Calculated properties

Within hybrid DFT (HSE06), ZnZrO3 (zinc zirconate) (Pnma, No. 62) is found to have a calculated smallest direct gap of 4.854 eV. Ga3B4P7 (I-4m2, No. 119) was studied in DD-r2SCANH, where its calculated smallest direct gap equals 1.130 eV. Within GLLB-SC, Br2ICl (C2/m, No. 12) ((001) in-plane biaxial strain of +3%, no out-of-plane cell relaxation) is found to have a calculated smallest direct gap of 2.440 eV. wurtzite-derived Mg2PN3 (biaxial ε∥ = +2%, (100) plane) was studied in DFT (r2SCAN), where its calculated smallest direct gap equals 4.991 eV. Within r2SCAN+D3(BJ), ZnAs2Te (R3m, No. 160) is found to have a calculated smallest direct gap of 0.775 eV. Al4N3P (Cm, No. 8) was studied in hybrid DFT (HSE06), where its calculated smallest direct gap equals 1.358 eV. Pb2Sn2HgS5 (Cm, No. 8) ((010) in-plane biaxial strain of +1.5%, no out-of-plane cell relaxation) was studied in TASK, where its calculated smallest direct gap equals 1.419 eV. Within DFT (r2SCAN), AlAs (aluminum arsenide) (Pa-3, No. 205) (lattice fixed to that of GaAs) is found to have a calculated smallest direct gap of 0.806 eV. Measurements on unstrained AlAs (F-43m) find a smallest direct gap of 3.0 eV (300 K). CuAu-ordered copper indium diselenide was studied in revPBE0, where its calculated smallest direct gap equals 1.348 eV. As measured, CuInSe2 (chalcopyrite, I-42d) has a band gap of 1.04 eV (single crystal, 300 K, spectroscopic ellipsometry). RbIO3 (R3m) was studied in r2SCAN+D4, where its calculated smallest direct gap equals 3.164 eV. In experiments on it, the optical gap is 4.0 eV (at an unstated temperature). Ag3TiF7 (Cm) was studied in PBE0, where its calculated smallest direct gap equals 4.386 eV. MgHgTe2 (P-4m2, No. 115) was studied in hybrid DFT (HSE06), where its calculated smallest direct gap equals 1.393 eV. MgCdZn2Se4 (P3m1) was studied in r2SCAN+D3(BJ), where its calculated smallest direct gap equals 1.583 eV. Sc2InAlN4 (Pm, No. 6) (+2% strain applied along the [010] axis) was studied in DFT (LDA), where its calculated smallest direct gap equals 1.988 eV. Within r2SCAN+D4+SOC, Mg2Zn2STe3 (Pmm2, No. 25) is found to have a calculated smallest direct gap of 1.573 eV. Within CAM-B3LYP, RbNa2P (R-3m, No. 166) (lattice fixed to that of RbNa2As) is found to have a calculated smallest direct gap of 3.046 eV. Within hybrid DFT (HSE06), Si5C3 (I-42m, No. 121) (-1.5% strain applied along the [001] axis) is found to have a calculated smallest direct gap of 0.862 eV. HfZrO4 (HZO) (Pc, No. 7) ((001) in-plane biaxial strain of +1%, no out-of-plane cell relaxation) was studied in DSH+SOC, where its calculated smallest direct gap equals 6.838 eV. Within HSE06+D3(BJ), ZrTiSe4 (P2/m, No. 10) (biaxial ε∥ = +1.5%, (100) plane) (remark: doubtful) is found to have a calculated smallest direct gap of 0.360 eV. Cu2ZnSiS2Te2 (C2, No. 5) was studied in hybrid DFT (HSE06), where its calculated smallest direct gap equals 1.799 eV. wurtzite indium phosphide (P63mc, No. 186) was studied in HLE16, where its calculated smallest direct gap equals 1.257 eV. In experiments on InP (P63mc), the band gap is 1.42 eV (nanostructure, 300 K, photoluminescence). β-mercury sulfide was studied in hybrid DFT (HSE06), where its calculated smallest direct gap equals 0.412 eV. In the lab, HgS (F-43m) shows an optical gap of 0.54 eV (film, absorption edge from transmission and reflection). Within hybrid DFT (HSE06), smithsonite (zinc carbonate) (R-3c, No. 167) (at 4.5 GPa) is found to have a calculated smallest direct gap of 6.890 eV. Pb2SeTe (R-3m) was studied in HISS+SOC, where its calculated smallest direct gap equals 0.212 eV. In experiments on PbSe0.5Te0.5 (alloy, Fm-3m), the band gap is 0.3 eV (300 K, optical gap).